SrNiPdGaSi (space group P4/nmm), 1 + 1 superlattice; SevenNet-0 (machine-learned potential); atomic volume: 18.3 Å3/atom
Hf3Zr3Pt4Ni2 (space group Pm), 1 + 1 superlattice; SevenNet-l3i5 (machine-learned potential); bulk modulus: 149 GPa
AuCu2 (space group Cmcm); DFT-LDA (remark: doubtful: it includes the strain energy of another functional's geometry); formation energy: -0.03 eV atom⁻¹
CdI2-type SiS2 (space group P-3m1); rVV10; atomic volume: 18.7 Å3/atom; vs experiment: SiS2 (I-42d): volume = 21.34 Å³/atom (diffraction)
Ni₄In₃Sn₃ (space group P2/c, No. 13), 2 + 2 superlattice; r2SCAN meta-GGA; calculated bandgap energy: 0.00 eV
Cs₂LuScTe₄ (space group R3̄m, No. 166), 2 + 2 superlattice; r2SCAN+D3(BJ); formation energy: -1.53 eV atom⁻¹
Hf₂Zr₂RuRh₃ (space group Amm2, No. 38), 1 + 1 superlattice; r2SCAN meta-GGA; mean Hf–neighbor distance (5 nearest neighbors): 2.749 angstrom
ordered Zr₀.₅Ti₀.₅O₂ (space group Pmma, No. 51), 2 + 2 superlattice; DFT (PBEsol); atomic volume: 11.6 Å3/atom
Ca₂Mn₂SbAsH₂ (space group P4mm, No. 99), 1 + 1 superlattice; DFT (PBEsol) (remark: not the ground state); density of states within about 0.4 eV of the Fermi energy: 0.416 states/eV per atom; DOS spin polarization near EF: -19.36 %; largest local magnetic moment (spin contribution): 1.959 Bohr magnetons
TaNbMn₂Ni₄ (space group P4/nmm, No. 129), 2 + 2 superlattice; r2SCAN meta-GGA; formation energy: -0.18 eV atom⁻¹
LaBrClI (space group Pm, No. 6), 3 + 3 superlattice; HSE06 hybrid DFT; electron effective mass m*: 1.11 m_e
Ta₂S (space group P4/nmm, No. 129); rVV10; density of states within about 0.4 eV of the Fermi energy: 0.576 states/eV per atom
VSe₂ (space group R3m, No. 160); PBEsol+DMFT; largest long-lived d-shell local moment in the paramagnetic state: 0.613 Bohr magnetons; maximum short-time (τ = 0) d-shell moment: 1.923 Bohr magnetons; quasiparticle mass renormalization: 1.599
Ag₂AlGaS₄ (space group P3m1, No. 156), 1 + 1 superlattice; DD-RSH-CAM; calculated bandgap energy: 2.30 eV
WRu₃Al₂ (space group Cmmm, No. 65); DFT (PBEsol); atomic volume: 13.8 Å3/atom
ordered InSe₀.₅S₀.₅ (space group Pmn2₁, No. 31), 2 + 2 superlattice; DFT (PBEsol) (remark: doubtful: it relaxed to a cell whose proportions differ from the given one's by over 8%); lowest photon energy hν with α ≥ 10 μm⁻¹: 1.595 eV; reflectance R at λ = 589 nm: 42.05 %; refractive index at a wavelength of 589 nm: 4.380; k at 589 nm: 1.136; refractive index at a wavelength of 193 nm: 1.520; k at 193 nm: 2.262
SrCoPdGa (space group Pmm2), 1 + 1 superlattice; DFT (PBEsol); density of states within about 0.4 eV of the Fermi energy: 0.756 states/eV per atom; DOS spin polarization near EF: -47.30 %; largest local magnetic moment (spin contribution): 1.102 Bohr magnetons
DyAsO4 (space group I41/amd); PBEsol+SOC; magnetization M: 0.82 μ_B/atom
Sn₂Ge₂SSe₃ (space group Pm, No. 6), 2 + 2 superlattice; GW (G0W0 from PBEsol); calculated bandgap energy: 0.76 eV
HfCu (space group P4/nmm); MVS; density of states within about 0.4 eV of the Fermi energy: 0.488 states/eV per atom
B19 WIr; DFT (PBEsol); formation energy: -0.31 eV atom⁻¹
SrZnPF (space group P4/nmm); mBEEF; atomic volume: 18.6 Å3/atom; vs experiment: volume = 18.31 Å³/atom (diffraction)
FePdNi₄ (space group P3̄m1, No. 164), 1 + 1 superlattice; EAM (force field); atomic volume: 11.8 Å3/atom
WBC (space group P2/c, No. 13), 2 + 2 superlattice; vdW-DF3-opt1 (remark: doubtful: it includes the strain energy of another functional's geometry); formation energy: 0.14 eV atom⁻¹